Simulation summary

PBE+D3(BJ) predicts that AlBNP [#160] has a wavenumber of the lowest-lying optical phonon at the Brillouin zone centre (negative if imaginary) of 198.1 cm-1 and an average ε_∞ of 7.155.
DFT (PBEsol) gives Fe3PtCo4 [P4/mmm] a density of 10.85 g cm⁻³, a mean nearest-neighbor separation of 2.413 Å, a unit-cell parameter a of 5.717 Å, a cell parameter along the c axis of 2.803 Å and a ⟨d⟩ from the Co site to its 12 NNs of 2.557 Å.
DFT-LDA predicts that Pt₃Zn₃Sn₂ [#25] (uniaxially strained by +1% along [100]) has a calculated E_g of 0.00 eV.
vdW-DF-cx gives Hf₄AlN₃ [#194] (remark: doubtful: it includes the strain energy of another functional's geometry) a formation energy of -1.62 eV/atom.
PET-OMAD-S (machine-learned potential) gives In₃AlP₄ [#160] (under biaxial strain of +2% in the (0001) plane) an energy relative to the unstrained structure of 8.192 meV per atom and a mean in-plane normal stress in the tension-positive convention of 2.651 GPa.
SCAN predicts that TaRu₂Ag [#225] has a calculated E_g of 0.00 eV.
PBE+U gives Li₃RuCo₂O₆ [#12] a largest atomic spin magnetic moment of 2.610 μ_B.
PBE+U gives an ultrathin sheet of MnBiSbTe₄ (+1.2% in-plane biaxial strain) a largest atomic spin magnetic moment of 4.578 μ_B.
PET-OMat-S (machine-learned potential) gives CdHg₃Te₄ [#115] (sheared by +3% between the [100] and [001] axes) an energy relative to the unstrained structure of 2.143 meV per atom and a shear stress of 0.620 GPa.
PET-OMAD-S (machine-learned potential) predicts that IrSe₂ [#205] (remark: without LO-TO splitting) has a top zone-centre optical mode of 237 cm-1.
r2SCAN meta-GGA gives Cs₂SiF₆ [#225] (remark: without LO-TO splitting) a top zone-centre optical mode of 719 cm-1. When it is measured, the highest zone-centre phonon is 723 cm⁻¹ (powder, infrared absorption in Nujol mull).
DFT (PBE) gives A-type Y2O3 [P-3m1] (+0.5% biaxial strain in the (0001) plane) a hole effective mass m_h* harmonically averaged over directions of 0.920 m_0, an energy relative to the unstrained structure of 0.589 meV per atom and a mean in-plane normal stress in the tension-positive convention of 1.365 GPa.
GW (G₀W₀@PBEsol) predicts that Na₃GaF₆ [#225] (constrained to the Na₃InF₆ lattice) has a calculated direct gap E_g,dir of 9.130 eV.
DFT (PBE) predicts that GeSi₅N₈ [#166] (under biaxial strain of +2.4% in the (0001) plane) has a unit-cell parameter a of 5.695 Å, a cell parameter along the c axis of 13.62 Å, a density of 4.236 g cm⁻³, a mean nearest-neighbor separation of 1.855 Å, a minimum first-shell coordination distance d_min of Ge of 1.988 Å and a largest Ge–ligand distance in the first coordination shell of 1.988 Å.
r2SCAN meta-GGA gives Pt3Ni3GeSi2 [I-4m2] (+1.5% biaxial strain in the (001) plane, other dimensions held) a density of electronic states g(E) within roughly 0.2 eV on either side of the Fermi level of 0.328 states/eV per atom.
r2SCAN meta-GGA predicts that Rb₂KMn₂F₇ [#139] has a magnetization M of 0.00 μB/atom.
DFT (PBE) gives CdZn₂S₃ [#156] a hole effective mass m_h* harmonically averaged over directions of 0.397 m_0, a Hill-averaged shear modulus G_H of 25.82 GPa, a Hill Young's modulus E_H of 68.03 GPa, an elastic constant C11 of 100.3 GPa and an elastic constant C12 of 42.45 GPa.
MS2 gives Li2PbNBi [P4mm] a mean atomic volume of 18.8 Å³ per atom.
GLLB-SC gives a sheet of WMoSe4 (+2.25% uniaxial strain along a shortest lattice vector) a conduction-band effective mass of 0.41 m_0.
DFT (PBE) gives ZrFe6Si6 [Cmmm] (+1.5% uniaxial strain along [1-100]) (remark: doubtful) a largest Fe–ligand distance in the first coordination shell of 2.583 Å and an average transverse strain of -0.362 %.
r2SCAN meta-GGA predicts that LaIr3 [R-3m] (at 4 GPa) has a density of electronic states g(E) within roughly 0.4 eV on either side of the Fermi level of 0.817 states/eV per atom.
DFT (PBE) gives KRbMn₂F₆ [#225] (under biaxial strain of +1.5% in the (001) plane) a density of 3.635 g cm⁻³, a mean nearest-neighbor separation of 2.319 Å, a minimum first-shell coordination distance d_min of F of 2.114 Å, a largest F–ligand distance in the first coordination shell of 2.170 Å and a lattice strain Δd/d_0 of the (001) planes of -1.106 %.
DFT (PBE) predicts that LiAgNi₂O₄ [#10] has a density of electronic states g(E) within roughly 0.2 eV on either side of the Fermi level of 0.373 states/eV per atom, a degree of spin polarisation around E_F of 23.25 % and a largest atomic spin magnetic moment of 1.229 μ_B.
DFT-LDA predicts that Ba₃ZrHf₂O₉ [#123] (+3% [001] uniaxial strain, lateral dimensions fixed) (remark: doubtful) has a hole effective mass m_h* harmonically averaged over directions of 1.232 m_0.